First-principles data

- orthorhombic GeSe, 2D slab, layer count 3: rev-vdW-DF2 ionization potential 4.71 eV [experiment: GeSe (orthorhombic (GeS-type, Pnma)): ionisation energy 5.47 eV (photoemission)]
- Cd2ZnS2Se (I-4m2), (100)-oriented surface, 4.1 Å slab: PBE+D3 ionization potential 5.58 eV
- Sr2TiSnO6 (I4/m), (100)-oriented surface, 11.3 Å slab: PBE0 ionization potential 7.64 eV
- alpha-GeS, 2D slab, layer count 2: GGA-PBE ionization potential 5.00 eV [experiment: GeS (orthorhombic (GeS-type, Pnma)): ionisation energy 5.7 eV (photoemission)]
- rutile HfO2, (001)-oriented surface, 4.8 Å slab: HSE06@PBE ionization potential 6.04 eV
- AlBN2 (P3m1), (11-20)-oriented surface, 4.3 Å slab: PW91 ionization potential 4.96 eV
- Sr2HfZrO6 (P2_1/c), (001)-oriented surface, 8.8 Å slab: HSE06@PBE ionization potential 6.97 eV
- InAs, (110)-oriented slab, film thickness ~13 Å: DFT-LDA ionization potential 5.03 eV